BaO2 [Pnma], neutral O vacancy (site 1 of 2), 24-atom cell, O-rich; r2SCAN+rVV10; formation energy 0.79 eV
SnSSe [P3m1], sheet, 1 layer; HSEsol (remark: doubtful); electron affinity 5.29 eV
CaNi2As2 [I4/mmm, No. 139], (100)-oriented surface, 6.2 Å thick layer; DFT (LDA); theoretical band gap 0.00 eV; vs measured: bulk CaNi2As2 (I4/mmm): band gap = 0 eV (a metal, no gap)
Sb2Te3 [R-3m, No. 166], nanosheet, 3-layer stack; PET-OMat-S+D3(BJ) (machine-learned potential); cleavage energy 0.39 J/m²
MgCu2-type ZrV2; DFT-PBE (remark: doubtful); density of states within about 0.4 eV of the Fermi level 1.829 states/eV per atom
Na2FeCdAs2 [P-4m2, No. 115]; DFT-PBEsol; formation energy -0.15 eV per atom
Zr2RuFeSe2 [R3m]; DFT-PBE; formation energy -0.58 eV per atom
WMoSe2Te2 [Pmn21, No. 31], nanosheet, 1-layer-thick film; r2SCAN+rVV10 (remark: doubtful: it includes the strain energy of another functional's geometry); formation energy -0.29 eV per atom
orthorhombic GeS, nanosheet, 3-layer stack; LDA+SOC; electron affinity 3.83 eV; vs measured: GeS (Pnma): electron affinity = 4.11 eV (photoemission ionisation energy minus band gap)
MgCdZnO3 [P-3m1, No. 164]; HSE06@PBE; theoretical widest gap near the Fermi level 2.002 eV; theoretical gap between filled and empty levels 2.002 eV
HfZrGe2O8 [I-4, No. 82], neutral vacancy on the O sublattice (VO) (site 1 of 2), 24-site supercell, all Δμ = 0 relative to the elemental phases; DFT-PBE; formation energy 3.78 eV
Si5GeSn4 [R3m]; DFT-r2SCAN (remark: doubtful: it includes the strain energy of another functional's geometry); formation energy 0.13 eV per atom
NaLiCl2 [P4/mmm, No. 123], (110)-oriented surface, 10.7 Å thick layer; DFT-r2SCAN; ionization energy 7.08 eV
Bi2Te2S [R-3m, No. 166], nanosheet, 1-layer-thick film; PBE+D3(BJ); theoretical smallest direct gap 1.258 eV; vs measured: bulk Bi2Te2S (R-3m): band gap = 0.22 eV (polycrystal, from the Seebeck coefficient against temperature)
SbVSe4 [P-6m2, No. 187], W incorporated on the vanadium sublattice (W_V), +2% biaxial strain in the (0001) plane (indexed on the ordered cell), 1 in 4; DFT-PBE (remark: doubtful); net spin moment of the cell 2.537 μB
SiSn [Pmma], Sb substituting for Si, 12.5% Sb; DFT-r2SCAN; theoretical gap between filled and empty levels 0.000 eV